Calculated properties

Fe₄CaSb₁₂ skutterudite / r2SCAN / cell volume per atom 22.9 Å^3/atom
TcH2 (Fm-3m) / r2SCAN / net magnetization 0.00 μB per atom
scrutinyite-type SnO₂ / r2SCAN+rVV10 (remark: without LO-TO splitting) / ω_max(Γ) 752 1/cm; vs observed: SnO2 (rutile, P42/mnm): highest zone-centre phonon = 779.5 cm⁻¹ (powder, 80 K, Raman spectroscopy)
Cu₂SrBaSi₂ (P-3m1) / r2SCAN / formation energy -0.34 eV per atom
BeK₂Se₂ (Ibam) / r2SCAN+rVV10 / lowest optical phonon frequency 72 1/cm / ω_max(Γ) with LO–TO splitting 485 1/cm / total bandwidth of hyperbolic dispersion 169 1/cm
CdLiKTe₂ (P3m1) / r2SCAN+rVV10 / D_calc 4.38 g/cm^3 / ΔE vs. competing phases -19 meV per atom / cohesive energy (E_coh) 2.77 eV per atom
Tl4CaF6 (R-3c) / r2SCAN / cell volume per atom 19.9 Å^3/atom
AlTlSe₂ (I4/mcm) / r2SCAN+rVV10 / net magnetization 0.00 μB per atom